CoFe₂Ni (space group P4/mmm, #123) | MACE-MPA-0 (machine-learned potential) (remark: doubtful: the cell is unstable against strain in DFT) | B0: 181 GPa
HfCl₄ (hafnium(IV) chloride) (space group P2/c, #13) | HSEsol | calculated band gap: 5.10 eV
CdSb (space group Pbca), (100) surface, 12.8 Å film | DFT-r2SCAN | VBM depth below vacuum: 4.83 eV
VMoN2 (space group P-3m1) | r²SCAN+rVV10 (remark: doubtful: it includes the strain energy of another functional's geometry) | formation energy from the elements: -0.99 eV per atom
Co₂PtSi₆ (space group Immm, #71), (001) surface plane, 17.1 Å thick | DFT-PBE | electron work function: 4.87 eV
AlInN₆Sc₄ (space group C2, #5) | WC (remark: doubtful: it includes the strain energy of another functional's geometry) | formation energy from the elements: -1.49 eV per atom
HfTiO₄ (hafnium titanate) (space group P2₁2₁2, #18), (010) surface plane, 5.1 Å thick | DFT-PBEsol | E_vac − E_CBM: 3.77 eV
Cu₂SeTe (space group Pmm2, #25), free-standing 2D crystal, 1-layer slab | revPBE+D3(BJ) (remark: doubtful) | DOS near EF (about ±0.2 eV): 0.373 states/eV per atom
Ga₂SeTe (space group P6̄m2, #187) | PBE+D3(BJ) | formation energy from the elements: -0.41 eV per atom
c-elemental silicon, neutral Cu in an interstitial position (Cuᵢ), 54-atom host supercell, chemical potentials taken from the elemental phases | MACE-MPA-0 (machine-learned potential) | energy of formation: 1.25 eV
C₂SiTi (space group R3m, #160), (112̄0) surface plane, 4.8 Å thick | DFT-PBEsol | E_vac − E_CBM: 4.11 eV
Cu3Al4 (space group C2/m), (100) surface, 4.3 Å film | DFT-r2SCAN | electron work function: 4.42 eV
Al₂O₅Sn (space group Cmcm, #63) | DFT-PBEsol | crystallographic density Dx: 4.757 g/cm3 | average nearest-neighbour interatomic distance: 1.885 Å | lattice parameter a: 3.651 Å | lattice parameter b: 9.611 Å | c: 10.05 Å | mean interatomic distance between tin and its 6 nearest neighbouring atoms: 2.067 Å
CoFePd₂ (space group Pmmm, #47), (110) surface plane, 4.4 Å thick | DFT-PBE | DOS near EF (about ±0.2 eV): 1.121 states/eV per atom | spin polarization around the Fermi energy: -68.70 % | maximum spin magnetic moment on a single atom: 3.114 Bohr magnetons
AlAsPdTi (space group Pmn2₁, #31), (100) surface plane, 3.6 Å thick | PET-MAD-S 1.6 (machine-learned potential) | specific surface energy: 1.15 J m-2
C₂GeSi₂Sn (space group P3m1, #156), neutral Sn on the C site (Sn_C) (next to 3 Si and 1 Sn), 24-atom host supercell | DFT-PBEsol | mean radial shift ⟨Δr⟩ of the defect's first neighbours (negative if inward): 0.358 Å | max. displacement of host atoms: 0.380 Å
Pt2Se2TeS (space group Pm) | PBE+D3(BJ) | crystallographic density Dx: 9.589 g/cm3 | average nearest-neighbour interatomic distance: 2.491 Å | mean interatomic distance between tellurium and its 3 nearest neighbouring atoms: 2.657 Å | mean interatomic distance between sulfur and its 3 nearest neighbouring atoms: 2.421 Å
GaInN₂ (space group R3̄m, #166), (112̄0) surface plane, 7.8 Å thick | DFT-PBEsol | specific surface energy: 1.67 J m-2
fcc elemental iron | DFT-PBE (remark: not the ground state) | DOS near EF (about ±0.2 eV): 1.470 states/eV per atom | average Fermi velocity: 3.748 10⁵ m/s | spin polarization around the Fermi energy: 14.36 % | maximum spin magnetic moment on a single atom: 1.032 Bohr magnetons; vs measured: ordered moment 0.7 μB (fcc, for Fe, metastable fcc phase)
AgCrTe₂ (space group R3m, #160), neutral Te on the Cr site (Te_Cr), 28-atom host supercell | DFT-PBE | calculated largest energy gap near the Fermi level: 0.214 eV | calculated electronic gap between occupied and empty levels: 0.000 eV
CdGaInS₄ (space group Ama2, #40) | PET-MAD-S 1.6 (machine-learned potential) | B0: 37 GPa
ThOS (space group P4/nmm), neutral O vacancy, 24-atom cell | DFT-r2SCAN | calculated largest energy gap near the Fermi level: 1.170 eV | calculated electronic gap between occupied and empty levels: 0.536 eV; vs measured: undoped ThOS (P4/nmm): band gap 2.22 eV (single crystal, single-crystal optical absorption)
Mg₃P₂ (trimagnesium diphosphide) (space group Pn3̄m, #224), (111) surface plane, 13.9 Å thick | DFT-r2SCAN | E_vac − E_CBM: 2.61 eV
Al₃FeLa₄O₁₂ (space group Im3̄m, #229) | PET-OMat-S (machine-learned potential) | V/N: 11.2 Å³ per atom
S₂Se₂SnZr (space group Pm, #6) | PBE+D3(BJ) | mean interlayer spacing ⟨d⟩: 5.941 Å
wurtzite aluminium nitride (space group P6₃mc, #186), (101̄0) surface plane, 8.1 Å thick | DFT-PBE | VBM depth below vacuum: 5.64 eV; vs measured: AlN (P63mc): ionisation energy 9.5 eV (air-exposed epitaxial film, unchanged after sputter and anneal, synchrotron ARUPS)
LiMnNbO₄ (space group P4₃22, #95) | DFT-PBE | lattice parameter a: 6.154 Å | c: 8.695 Å; vs measured: a = 6.186, c = 8.531 Å (powder, X-ray diffraction)
Cs3Rb3Cl3IBr2 (space group Cmm2), (100) surface, 8.7 Å film | DFT-r2SCAN | VBM depth below vacuum: 5.27 eV
HfIr₂Si₄Ti (space group Pm, #6) | DFT-PBE | DOS near EF (about ±0.4 eV): 0.499 states/eV per atom
LiScO₂ (lithium scandium oxide) (space group P4₁2₁2, #92), (001) surface plane, 8.2 Å thick | DFT-r2SCAN | specific surface energy: 1.35 J m-2
Cd₂Ni₃Sn₂ (space group C2/m, #12), (001) surface plane, 9.8 Å thick | DFT-PBE | average nearest-neighbour interatomic distance: 2.565 Å | z_max − z_min of the slab's atomic positions: 8.252 Å | minimum atomic pair distance r_min: 2.475 Å
Cd2SeS (space group Pmn21) | HSE06@PBE | calculated lowest direct band-gap energy E_dir: 1.520 eV